Computed values

LaFeGa5 (P4/mmm) by HSE03 (remark: not the ground state; doubtful; without LO-TO splitting) => highest zone-center phonon 241 cm-1
Sr4PbSe5 (I4/m) by HSE06 => computed band gap 2.76 eV
Sr2Cu2SSeF2 (P4mm) by AM05 => hole mass (harmonic mean over directions) 0.740 m_e
ZrPtAg2 (Cmcm) by PBEsol => bulk modulus 138 GPa
Na4HgP2 (R-3m) by GAM => volume 27.3 Å³/atom [experiment: volume = 26.32 Å³/atom (diffraction)]
Mo2NiSi2 (P4/mbm) by r2SCAN-L => density of states within about 0.2 eV of the Fermi level 0.607 states/eV per atom
cubic perovskite barium zirconate by rigid-ion Morse (force field) => volume 14.8 Å³/atom [experiment: volume = 14.73 Å³/atom (diffraction)]
ordered Ta0.5Nb0.5W3 (Cmmm) by LDA (remark: doubtful: it includes the strain energy of another functional's geometry) => formation energy -0.06 eV/atom
In4HfO8 (C2/m) by HSE06 => elastic Debye temperature 367.8 K
BaAu2AgZn2 (P-3m1) by HSEsol => density of states within about 0.2 eV of the Fermi level 0.320 states/eV per atom
lithium hydrogen selenide (Cc), -1.6% [001] uniaxial strain by HSE06 => volume 18.2 Å³/atom
Mg2EuAs2 (P-3m1) by r2SCAN => formation energy -1.17 eV/atom
VRuNi (P-6m2) by optB86b-vdW => volume 12.5 Å³/atom
B4NP2As (Pmm2) by vdW-DF2 => volume 11.5 Å³/atom
ZnAl2GeN4 (Pm) by PBEsol => formation energy -0.84 eV/atom
BaMg2InGa (I4mm) by r2SCAN+D3(BJ)-ATM => volume 27.4 Å³/atom
TiTaSi4 (F222) by r2SCAN => volume 14.2 Å³/atom
TaMoAu2 (Pmmm), at the lattice parameters of TaMoIr2 by r2SCAN => mean distance to the nearest neighbour 2.762 Å, mean distance from the Au site to its 12 nearest neighbours 2.785 Å
Ba2LaTaO6 (C2/m), biaxial ε∥ = -2%, (001) plane by HSE06 => computed band gap 5.01 eV
Pt3Au2Cu (P-3m1) by HSEsol => computed band gap 0.00 eV
RuCuSn (P4/nmm) by PET-MAD-S 1.6 (machine-learned potential) => formation energy 0.21 eV/atom
VZn3Cu2 (P4/mmm) by PBEsol => volume 12.5 Å³/atom
A15 V3Ge (Pm-3n) by GAM => volume 13.3 Å³/atom [experiment: volume = 13.61 Å³/atom (diffraction)]
Sc2Mn3Fe (R-3m) by HSE06 (remark: doubtful) => formation energy 0.07 eV/atom
P2Se (P2_1/m), biaxial ε∥ = -0.75%, (001) plane by r2SCAN+D3(BJ) => volume 20.8 Å³/atom
Cd3Zn2SeTe4 (I-4m2) by PBEsol+U => hole mass (harmonic mean over directions) 0.150 m_e
Zr2RuIn (P4/mmm) by HSE06 => computed band gap 0.00 eV
CsNaSeF6 (P312) by PBEsol+D3(BJ) (remark: doubtful) => hole mass (harmonic mean over directions) 4.308 m_e
Ca3AlAsO3 (P6_3/mmc) by LDA => hole mass (harmonic mean over directions) 0.508 m_e
Sr2CdSb2 (Cmc2_1) by HSE06 => lowest optical phonon at the zone centre (negative if imaginary) 52.25 cm⁻¹
Ga2STe2 (Cc) by GAM => electron effective mass 0.21 m_e
PtNi5 (P-6m2) by r2SCAN => density of states within about 0.2 eV of the Fermi level 1.363 states/eV per atom, spin polarisation near the Fermi level -77.55 %, largest spin moment on one atom 0.864 μB